Task: estimate the GLLB-SC result for ordered In0.5Ga0.5P (P3m1) (-4.5% biaxial strain in the (0001) plane).
Answer: calculated smallest direct gap 1.386 eV
As measured, unstrained In0.5Ga0.5P (alloy, F-43m) has a band gap of 1.85 eV (direct).

Task: estimate the GW (G0W0 from r2SCAN) result for BTe3O3F15 (P63/m) (+1.5% biaxial strain in the (0001) plane).
Answer: calculated smallest direct gap 9.111 eV

Q: What does hybrid DFT (HSE06) give for ordered Ga0.6Al0.4P0.8As0.2 (R3m) (+1% biaxial strain in the (0001) plane)?
A: The calculated smallest direct gap is 2.288 eV.

Task: estimate the hybrid DFT (HSE06) result for Au2HgSiSe3Te (Cm).
Answer: calculated smallest direct gap 0.395 eV

Task: estimate the HSE06+D3(BJ) result for C4HN5 (P21/c) (+1.5% uniaxial strain along [100], other dimensions held).
Answer: calculated smallest direct gap 5.226 eV

Q: What does B1WC give for ordered Ag2Si0.5Ge0.5S3 (P1) (+2% uniaxial strain along [100])?
A: The calculated smallest direct gap is 1.826 eV.

Task: estimate the HSEsol result for C4H6O2 (Fdd2) (at 4 GPa).
Answer: calculated smallest direct gap 6.213 eV

Task: estimate the DD-r2SCANH result for Ga4BaO7 (Pmn21) (+1% biaxial strain in the (001) plane, other dimensions held).
Answer: calculated smallest direct gap 6.120 eV

Task: estimate the HSE03 result for cubic barium disilicide (at 1.5 GPa).
Answer: calculated smallest direct gap 0.239 eV
In the lab, BaSi2 (Pnma) shows a smallest direct gap of 1.39 eV (film, 500 nm, 295 K, direct absorption edge from photocurrent spectrum).

Q: What does DFT (r2SCAN) give for rhombohedral AlBiO3 (R3c) (+1.2% uniaxial strain along [11-20])?
A: The calculated smallest direct gap is 3.353 eV.

Q: What does evGW0@r2SCAN give for HgI (I4/mmm)?
A: The calculated smallest direct gap is 3.327 eV.

Q: What does rMGGAC give for P4SO6 (P21/c) (at 3 GPa)?
A: The calculated smallest direct gap is 3.547 eV.

Q: What does hybrid DFT (HSE06) give for InKSe2 (R-3m)?
A: The calculated smallest direct gap is 2.176 eV, the hole mass (harmonic mean over directions) is 0.540 m_e, the shear modulus (Hill average) is 20.82 GPa, the Young's modulus (Hill average) is 53.24 GPa, the elastic constant C11 is 72.09 GPa and the elastic constant C12 is 32.80 GPa.
In the lab, InKSe2 (C2/c) shows a band gap of 2.71 eV (film, UV/visible spectroscopy).

Task: estimate the mBJ result for C2H7N3O2 (P-1).
Answer: calculated smallest direct gap 4.820 eV

Task: estimate the hybrid DFT (HSE06) result for ordered LiSn0.5Ge0.5Te2 (Cm).
Answer: calculated smallest direct gap 1.225 eV and hole mass (harmonic mean over directions) 0.424 m_e

Q: What does r2SCAN+D3(BJ)-ATM give for C2H6IAs (Pbca) (on the lattice of C2H6ISb)?
A: The calculated smallest direct gap is 3.252 eV.